DFT results

Calculations on C10H20Br2GeS4 [P2/c] with DFT-r2SCAN yield a r2SCAN gap without the coupling of 3.00 eV.
With DFT-r2SCAN, we obtain for RbSH·H2O [Cmc21] a r2SCAN gap without the coupling of 4.26 eV.
Calculations on Cl6HfSr [R-3] with DFT-r2SCAN yield a r2SCAN gap without the coupling of 4.57 eV.
With DFT-r2SCAN, we obtain for C5H10N2O8Zn [P-1] a r2SCAN gap without the coupling of 4.07 eV.
Calculations on ordered Sr3.5Ca0.5PtO6 [R32] with DFT-r2SCAN yield a r2SCAN gap without the coupling of 2.74 eV.
With DFT-r2SCAN, we obtain for MgO6Pd2Pt [Cmmm] a r2SCAN gap without the coupling of 0.05 eV.
With DFT-r2SCAN, we obtain for CsH2KPt [R3m] a r2SCAN gap without the coupling of 2.69 eV.
With DFT-r2SCAN, we obtain for Ba4Ir3O12Ta [R-3m] a r2SCAN gap without the coupling of 0.36 eV.
Calculations on Ga2O6Sr3 [I4/mmm] with DFT-r2SCAN yield a r2SCAN gap without the coupling of 1.78 eV.
Calculations on Ba2F2Po [I4/mmm] with DFT-r2SCAN yield a r2SCAN gap without the coupling of 2.44 eV.
With DFT-r2SCAN, we obtain for CaClHO [P3m1] a r2SCAN gap without the coupling of 5.99 eV.
With DFT-r2SCAN, we obtain for AsBiS3 [Pnma] a r2SCAN gap without the coupling of 1.03 eV.
Calculations on ordered Ac2Se0.5S2.5 [Immm] with DFT-r2SCAN yield a r2SCAN gap without the coupling of 1.45 eV.
With DFT-r2SCAN, we obtain for K3PaS6Sn2 [C2/m] a r2SCAN gap without the coupling of 1.28 eV.
With DFT-r2SCAN, we obtain for ordered PbSe0.5S0.5 [R-3m] a r2SCAN gap without the coupling of 0.61 eV. As measured, PbSe0.5S0.5 (alloy, Fm-3m) has a band gap of 0.33 eV (300 K).
With DFT-r2SCAN, we obtain for C16H18NPS2 [P-1] a r2SCAN gap without the coupling of 2.67 eV.